1T-Nb2CS2 (P-3m1): theory against experiment

Lattice constant a: calculated: PBE+D3(BJ) 3.241 Å; r²SCAN+D3(BJ) 3.272 Å | expt.: 3.269 Å (diffraction)
Volume: calculated: rev-vdW-DF2 15.92 Å³/atom; r²SCAN+D4 16.2 Å³/atom; vdW-DF3-opt2 15.85 Å³/atom; PBE+D3(BJ) 15.35 Å³/atom; BEEF-vdW 16.93 Å³/atom; r²SCAN+rVV10 16.09 Å³/atom; optB86b-vdW 15.94 Å³/atom; r²SCAN+D3(BJ) 15.89 Å³/atom; DFT (LDA) 15.04 Å³/atom; vdW-DF-cx 15.7 Å³/atom; DFT-r2SCAN 16.61 Å³/atom; r²SCAN+D3 15.93 Å³/atom | expt.: 15.82 Å³/atom (diffraction)
Lattice constant c: calculated: PBE+D3(BJ) 8.438 Å; r²SCAN+D3(BJ) 8.568 Å | expt.: 8.547 Å (diffraction)